Calculated properties

Crystal & Space group & Method & ΔE$_{f}$ [eV per atom] & expt. \\
\hline
ilmenite FeTiO3 & R-3 & HSEsol & -2.63 & formation enthalpy -1246.4 kJ/mol, or -2.5836 eV/atom (298 K) \\
CdI2-type TiCl$_{2}$ & - & r2SCAN+D3 & -1.83 & formation enthalpy -515 kJ/mol (CdI2 type) \\
CsGdCdSe3 & Cmcm & DFT-LDA & -1.38 & - \\
AuI & No. 138 & revPBE+D3 & 0.10 & formation enthalpy 0.2 kcal/mol (298 K) \\
AlB2-type ZrB$_{2}$ & - & DFT (PBE) & -1.02 & formation enthalpy -308.78 kJ/mol \\
BiAgCs$_{2}$Br$_{6}$ & No. 225 & BEEF-vdW & -1.20 & - \\
filled skutterudite Ru$_{4}$CeP$_{12}$ & - & MS2 & -0.68 & - \\
D03-ordered AlFe$_{3}$ & - & PBE0 & -0.12 & formation enthalpy -78 kJ/mol (assessed experimental data) \\
Pb$_{2}$RbCl$_{5}$ & No. 14 & DFT-LDA & -1.56 & - \\
Ni$_{2}$LuB$_{2}$C & No. 139 & r2SCAN0 & -0.45 & - \\
XA-type CoFe$_{2}$Si & - & r2SCAN+D3 & -0.35 & - \\
bytízite (Cu$_{3}$SbSe$_{3}$) & - & HSE06, corrected for spin-orbit coupling & -0.26 & formation enthalpy -164 kJ/mol (at 298 K, by electromotive force measurements) \\